First-principles data

We ran r2SCAN0 on CsPbI₂Br (space group Pnma) and found that its lattice parameter a is 9.006 Å, its lattice parameter b is 11.674 Å and its length of lattice vector c is 8.683 Å.

We ran PET-OMATPES (a learned potential that was trained on r2SCAN), at its own relaxed structure and not DFT's on AlB2-type LuB2 (space group P6/mmm) and found that its cell volume per atom is 11.2 A^3/atom. As measured, LuB2 (P6/mmm) has a volume of 11.26 Å³/atom (diffraction).

We ran r2SCAN+D4 on H-form P₄O₁₀ and found that its cell volume per atom is 13.8 A^3/atom. Measurements on it find a volume of 14.48 Å³/atom (diffraction).

We ran DFT (LDA) on half-Heusler YPtSb and found that its cell volume per atom is 22.7 A^3/atom. When YPtSb (F-43m) is measured, the volume is 23.05 Å³/atom (diffraction).

We ran vdW-DF3-opt2 on Li₂ZnGe (space group F4̄3m) and found that its E_f is -0.35 eV/atom.

We ran AM05 on BeAl₂O₄ (space group Pnma) and found that its C33 is 496 GPa, its C44 is 138 GPa and its C66 is 139 GPa.

We ran PBE+D3 on NaLiHSiB3O8 (space group P21/c) and found that its lattice parameter a is 6.763 Å, its lattice parameter b is 13.859 Å, its length of lattice vector c is 7.689 Å and its beta is 124.16 °.

When BaTiSi3O9 (space group P-6c2) is calculated with SCAN, the E_f is -3.23 eV/atom.

We ran B3LYP on LiIn (space group Fd-3m) and found that its B_0 is 32 GPa. Experimentally, it has a bulk modulus of 39 GPa (NaTl type).

We ran r2SCAN+D3 on K₂Mg(CO₃)₂ (space group R3̄m) and found that its E_f is -2.10 eV/atom.

We ran vdW-DF-cx on A15 Cr₃Si and found that its m_spin(Cr) is 0.00 μB.

We ran rev-vdW-DF2 on Mn₃Ta₂O₈ (space group I4₁/a) (remark: in its own antiferromagnetic order) and found that its net magnetic moment μ is 0.00 μB/atom.

We ran DFT (LDA) on EuCdGeSe4 (space group Ama2) and found that its E_f is -0.86 eV/atom.

When Dy₂S₃ (space group Pnma) (single point on the r2SCAN geometry) is calculated with DD-r2SCANH (remark: 4f levels left out), the calculated band gap is 1.76 eV. Experimentally, Dy2S3 (Pnma) has a band gap of 1.77 eV (orthorhombic).

When Sc₅Si₃ (space group P6₃/mcm) is calculated with rev-vdW-DF2, the cell volume per atom is 19.3 A^3/atom.

We ran LC-ωPBE on Ba₂InSbSe₅ (space group Cmc2₁) (after r2SCAN+rVV10 structural relaxation) and found that its calculated E_g^dir is 6.24 eV.

When paraelectric SbSI is calculated with r2SCAN+rVV10, the static k value is 109.0. When SbSI (phase not stated) is measured, the static permittivity is 2200 (273 K).

We ran r2SCAN+D3 on AlB2-type ScB₂ and found that its C33 is 406 GPa, its C44 is 197 GPa and its C66 is 240 GPa.

When Tl₂BiP₂S₇ (space group C2/c) is calculated with revPBE+D3 (remark: D3 may have made this false; it relaxed far from the starting structure), the E_f is -0.47 eV/atom.

When rutile ZnF₂ is calculated with DFT-PBEsol (remark: without LO-TO splitting), the highest phonon wavenumber at q = 0 (without LO–TO splitting) is 504 cm^-1. Experiment gives ZnF2 (P42/mnm) a highest zone-centre phonon of 522 cm⁻¹ (rutile, single crystal, B2g, Raman).

We ran r2SCAN, corrected for spin-orbit coupling on tetragonal CsAuCl₃ perovskite (space group I4/mmm) and found that its calculated E_g^dir is 0.78 eV.

We ran LAK on chalcopyrite AgFeSe₂ and found that its cell volume per atom is 25.8 A^3/atom.

When GdRh (space group Pm3̄m) is calculated with DFT-PBE, the m_spin(Gd) is 6.97 μB.

We ran PBEsol, at 300 K with vibrations, on the crystal relaxed again in that on cubic Sc₂O₃ and found that its cell volume per atom is 11.8 A^3/atom. Measurements on it find a volume of 11.80 Å³/atom (diffraction).

When CdI2-type MgI₂ (space group P3̄m1) is calculated with r2SCANh, the calculated E_g^dir is 5.10 eV.

We ran r2SCAN+D3 on trigonal LiNbO₃ and found that its electronic contribution to the dielectric constant is 4.94. When LiNbO3 (R3c) is measured, the electronic permittivity is 4.5 (single crystal, at 1060 nm, square of refractive index at 1.06 um).

We ran r2SCAN+rVV10, corrected for spin-orbit coupling on CsIO₃ (space group R3m) and found that its E_f is -1.08 eV/atom. Measurements on CsIO3 (phase not stated) find a formation enthalpy of -525.9 kJ/mol (298 K).

We ran vdW-DF2 on NaB₁₅ (space group Imma) and found that its lattice parameter a is 5.871 Å, its lattice parameter b is 10.301 Å and its length of lattice vector c is 8.545 Å. In experiments on NaB15 (Imma), a = 5.847, b = 10.298, c = 8.415 Å (diffraction, on the paper's own axes).

When PdCrO2 (space group R-3m) is calculated with rev-vdW-DF2 (remark: in its own antiferromagnetic order), the net magnetic moment μ is 0.00 μB/atom.

We ran r2SCAN+D4 on CsSmCdSe₃ (space group Cmcm) and found that its cell volume per atom is 32.4 A^3/atom. Experimentally, it has a volume of 31.66 Å³/atom (153 K, diffraction).

When RuO₂ (space group P4₂/mnm) is calculated with DFT (r2SCAN), the energy required to separate the solid into free neutral atoms is 5.17 eV/atom. Measurements on it find a cohesive energy of 5.02 eV per atom (heats of formation).

We ran DFT (r2SCAN) on pyrochlore Y₂Ti₂O₇ (space group Fd3̄m) (remark: the highest polar mode's) and found that its zone-center TO phonon frequency is 543 cm^-1.